Calculated properties

r²SCAN gives Ni2GeTe (space group Pmmn) a cell volume per atom of 15.9 Å³ per atom.

r²SCAN predicts that PdRu4Zr5 (space group P4/mmm, #123) has a cell volume per atom of 17.6 Å³ per atom.

r²SCAN predicts that Al2Ru3Si (space group Cmmm, #65) has a cell volume per atom of 12.9 Å³ per atom.

r²SCAN predicts that L12 HgTi3 has a cell volume per atom of 18.0 Å³ per atom. In the lab, it shows a volume of 18.07 Å³/atom (diffraction).